We ran r²SCAN+rVV10 on the (40-1) surface of Sn2TeSe6 [C2/m] (ending in Se over Sn, from the bulk band edges) and found that its ionization potential is 5.59 eV.
When the (001) surface of CoSb2O6 [P42/mnm] (ending in CoO2 over SbO2, from the bulk band edges) is calculated with HSE06, the ionization potential is 6.82 eV.
We ran r2SCAN on the (0001) surface of NaErSe2 [R-3m] (ending in half a plane of Na over Se, from the bulk band edges) (remark: 4f levels left out) and found that its ionization potential is 3.22 eV.
We ran r²SCAN+U on the (100) facet of Mn3Ni2O8 [C2/m] (Ni termination above 4 O, from the bulk band edges) and found that its ionization potential is 5.84 eV.
When the (010) facet of C30H28CuN8O6S2 [P-1] (S termination above C, N, H (out of H2N), Cu, C, HN (out of H2N) and C, from the bulk band edges) is calculated with r²SCAN+rVV10, the ionization potential is 6.50 eV.
When the (01-12) surface of ternary skutterudite Rh2Ge3Se3 [R-3] (ending in 2 Ge over 2 Se, from the bulk band edges) is calculated with HSE06, the ionization potential is 4.78 eV.
When the (0001) facet of Al2FeF9 [P-3m1] (a half layer of F termination above Al, from the bulk band edges) is calculated with HSE06, the ionization potential is 13.03 eV.
When the (01-14) facet of aluminum thallium sulfate (TlAl(SO4)2) [P-3m1] (2 O termination above O, from the bulk band edges) is calculated with r2SCAN, the ionization potential is 7.00 eV.
When the (001) surface of YPSe3S [P-1] (ending in Se over SeS, from the bulk band edges) is calculated with r²SCAN+rVV10, the ionization potential is 6.10 eV.
We ran r²SCAN+U on the (010) surface of Y3CoO6 [Cmc21] (ending in 2 O over O and 3 Y, from the bulk band edges) and found that its ionization potential is 6.40 eV.
We ran r2SCAN on the (10-2) facet of sodium hydrogen selenate (NaHSeO4) [P21/c] (a half layer of O termination above H, from the bulk band edges) and found that its ionization potential is 8.42 eV.
When the (100) facet of CuBiLa2S5 [Pnma] (S termination above Bi, from the bulk band edges) is calculated with HSE06, the ionization potential is 5.49 eV.
We ran r²SCAN+U on the (001) facet of chromium niobate (CrNbO4) [C2/m] (2 O termination above Cr, from the bulk band edges) and found that its ionization potential is 6.06 eV.
When the (11-1) surface of PdSO4 [C2/c] (ending in O over SO, from the bulk band edges) is calculated with r2SCAN, the ionization potential is 7.32 eV.
When the (110) facet of ordered AlAs0.5P0.5 [I-42d] (Al2AsP termination above Al2AsP, from the bulk band edges) is calculated with r2SCAN, the ionization potential is 5.77 eV.
Experiment gives the (10-10) surface of ZnO (P63mc) an ionisation energy of 7.82 eV ((10-10) face). When the (10-10) surface of wurtzite ZnO [P63mc] (ending in ZnO over ZnO, from the bulk band edges) is calculated with r2SCAN, the ionization potential is 6.17 eV.